Within PBEsol, IMgS₂Sc (space group I4̄m2) (fixed MgScSe₂I cell) (remark: without LO-TO splitting) is found to have a top optical phonon of 299 cm-1.
Within MEAM (force field), Co2Cu (space group P-3m1) (+3% biaxial strain in the (0001) plane) is found to have a volume of 11.7 Å³/atom.
Within LDA, NiO (space group P4₂/mmc) (+2% uniaxial deformation along [100], cell otherwise fixed) (remark: without LO-TO splitting) is found to have a top optical phonon of 681 cm-1. Measurements on unstrained NiO (R-3m) find a highest zone-centre phonon of 398.6 cm⁻¹ (295 K, infrared reflectivity).
PtTaTe₄ (space group P2/m) was studied in PBE+D3(BJ), where its mean distance from the Ta site to its 6 nearest neighbours equals 2.783 Å.
Within PBE, Al₂C₂Hf₃Pb₃ (space group P4̄m2) is found to have an energy of formation of 0.30 eV/atom.
GaAl2P3 (space group P3m1) was studied in GFN1-xTB (tight binding), where its lowest optical phonon at the zone centre (negative if imaginary) equals 73.56 cm⁻¹.
ordered WS₀.₂₅Se₁.₇₅ (space group P3m1) was studied in PBE, where its calculated band gap equals 0.73 eV.
NbO₈Zr₃ (space group P4̄m2) was studied in MACE-MPA-0 (machine-learned potential), where its volume equals 11.5 Å³/atom.
Within vdW-DF2, a two-dimensional structure of As₂S₃ is found to have a calculated band gap of 1.96 eV.
Within PET-OMAD-S (machine-learned potential), AgCuIn (space group R3m) is found to have a bulk modulus of 90 GPa.
Within MACE-MPA-0 (machine-learned potential), Bi₃PZr₅ (space group P6₃/mcm) is found to have a volume of 22.1 Å³/atom.
Within PBE, BaMnPBi (space group I4/mmm) (remark: not the ground state) is found to have a lattice constant a of 4.391 Å, a lattice constant c of 23.10 Å, a density of 6.446 g/cm³, a mean distance to the nearest neighbour of 2.887 Å, a shortest distance from P to its first shell of neighbours of 2.453 Å and a longest distance from P to its first shell of neighbours of 2.453 Å.
CaCuSnO4 (space group I4mm) was studied in PBEsol, where its volume equals 11.6 Å³/atom.
Ge₂O₈SiW (space group Imm2) (under an applied pressure of 4 GPa) was studied in r2SCAN, where its volume equals 9.4 Å³/atom.
Within PBEsol, FeMgO₂ (space group R3̄m) (remark: without LO-TO splitting) is found to have a top optical phonon of 541 cm-1.
Cd2AsBr (space group R3m) was studied in PET-OMat-S (machine-learned potential), where its shear modulus (Hill average) equals 8.04 GPa, its Young's modulus (Hill average) equals 21.32 GPa, its elastic constant C11 equals 55.85 GPa, its elastic constant C12 equals 29.73 GPa, its elastic constant C13 equals 7.98 GPa and its elastic constant C33 equals 18.75 GPa.
Hf₂N₄Si (space group Cc) was studied in MS2, where its hole mass (harmonic mean over directions) equals 2.103 m_e.
ordered In₀.₂₅Al₀.₇₅Sb₀.₅As₀.₅ (space group C2) was studied in PBEsol, where its volume equals 27.0 Å³/atom.
O₃PbTi (space group Pm3̄m) (fixed PbSnO₃ cell) was studied in revTPSS, where its calculated band gap equals 1.75 eV.
Within LDA, wurtzite MgTe (space group P63mc) (started as wurtzite) is found to have a calculated smallest direct gap of 2.479 eV. In experiments on it, the band gap is 3.49 eV (β, wurtzite, direct).
Within PBE+D3+U, ordered Cd₀.₅Zn₀.₅S (space group P3m1) is found to have a mean electron mass of 0.16 m_e.
Within r²SCAN+rVV10, CSi (space group P6̄m2) (-1% [11̄00] uniaxial strain) (remark: without LO-TO splitting) is found to have a top optical phonon of 1039 cm-1. Experimentally, unstrained CSi (3C (zinc blende), F-43m) has a highest zone-centre phonon of 797.5 cm⁻¹ (292 K, FTIR reflectance).
ordered Na₀.₅Li₀.₅TaO₃ (space group R3) (+3% [11̄00] uniaxial strain) was studied in PBEsol, where its energy relative to the unstrained cell equals 5.660 meV/atom and its uniaxial stress, positive in tension equals 5.504 GPa.
Within RPBE, Hf₂O₈SiZr (space group I4̄m2) is found to have a mean electron mass of 0.64 m_e.
C₂NbSi (space group P3m1) (+1.5% [11̄00] uniaxial strain) was studied in PBEsol, where its density of states within about 0.2 eV of the Fermi level equals 0.226 states/eV per atom, its energy relative to the unstrained cell equals 2.349 meV/atom and its uniaxial stress, positive in tension equals 4.237 GPa.
Within PBE, BFe₄Mg₈ (space group Fd3̄m) is found to have a net moment of 0.61 μB/atom.
A two-dimensional structure of Hf₃S₅Se was studied in HSE06, where its calculated band gap equals 1.85 eV.
ordered Sc₀.₅In₀.₂₅Al₀.₂₅N (space group Cmmm) was studied in PBE, where its density equals 5.341 g/cm³, its mean distance to the nearest neighbour equals 2.184 Å, its lattice constant a equals 6.329 Å, its lattice constant b equals 8.995 Å, its lattice constant c equals 3.143 Å and its mean distance from the Al site to its 6 nearest neighbours equals 2.134 Å.
SrCaHfAlO6 (space group F-43m) was studied in MACE-MPA-0 (machine-learned potential), where its volume equals 12.4 Å³/atom.
purple plague (Al₂Au) (space group Fm3̄m) (under an applied pressure of 10 GPa) was studied in PBEsol, where its lattice constant a equals 5.867 Å, its density equals 8.252 g/cm³, its mean distance to the nearest neighbour equals 2.541 Å, its shortest distance from Au to its first shell of neighbours equals 2.541 Å, its longest distance from Au to its first shell of neighbours equals 2.541 Å and its change in volume equals -7.069 %. As measured, Al2Au (fcc, Fm-3m) at ambient pressure has a density of 7.71 g/cm³ (X-ray density from lattice constant). As measured, Al2Au (fluorite, Fm-3m) at ambient pressure has a = 6 Å (298 K).
Within AM05, SrCaRu2O6 (space group Amm2) (-0.8% uniaxial strain along [001]) (remark: doubtful) is found to have a largest spin moment on one atom of 0.000 μB.
Within HSE06@PBE, a two-dimensional structure of IIn is found to have an ionization energy of 5.31 eV.